Calculations on a Hf substitutional in molybdenum (Mo) (sublattice concentration 1/32) with LAK (remark: doubtful: it includes the strain energy of another functional's geometry) yield a ΔE_sub of -0.50 eV.

With PBE+D3(BJ), we obtain for monoclinic Se2S (No. 5) a computed band gap of 0.89 eV.

Calculations on monoclinic HfSi2N4 (No. 9) with DFT (PBE) yield a computed band gap of 1.93 eV.

With DFT (PBE), we obtain for a film, in (001) orientation, of aluminium arsenide (AlAs) (about 8 Å thick, with boron in place of the outermost aluminum) a workfunction of 5.26 eV.

With PET-OMat-S (machine-learned potential), we obtain for a Fe atom occupying a Si lattice site in hexagonal TaSiC2 (No. 186) (sublattice concentration 1/8) a ΔE_sub of 1.45 eV.

With PET-OMat-S (machine-learned potential), we obtain for monoclinic hafnium zirconium titanium oxide HfZrTi2O8 (No. 6) a V/N of 19.0 Å³/atom.

Calculations on the (110) surface of SiO2 (I-4) (12.3 Å film) with DFT (PBE) yield a computed direct band gap of 4.053 eV. As measured, bulk SiO2 (P42/mnm) has an optical gap of 8.75 eV (single crystal, 290 K, optical absorption threshold).

Calculations on cubic scandium magnesium zinc oxide Sc4MgZnO8 (No. 216) with DFT (r2SCAN) yield a computed band gap of 4.32 eV.

With DFT (PBE), we obtain for orthorhombic K2PbPCl (No. 65) an enthalpy of formation of -0.66 eV/atom.

Calculations on a film, in (001) orientation, of yttrium(III) nitride (YN) (about 15 Å thick, with titanium in place of the outermost yttrium) with DFT (LDA) yield a mean density of states in a window of roughly ±0.2 eV centred on E_F of 0.313 states/eV per atom.

Calculations on the neutral Ta vacancy (site 1 of 2) in orthorhombic tantalum tungsten molybdenum carbide Ta2WMoC4 (No. 38) (24-atom supercell, referenced to the pure elements) with SevenNet-0 (machine-learned potential) yield an E_f of 3.92 eV.

Calculations on monoclinic ordered GaAs0.6Sb0.4 (No. 8) with PBEsol0 yield a computed widest DOS gap near the Fermi level E_F of 1.728 eV and a computed energy gap between occupied and unoccupied states of 1.728 eV. When GaAs0.6Sb0.4 (alloy, F-43m) is measured, the band gap is 0.95 eV (298 K, E0 transition; flash-evaporated films and bulk samples, optical measurement).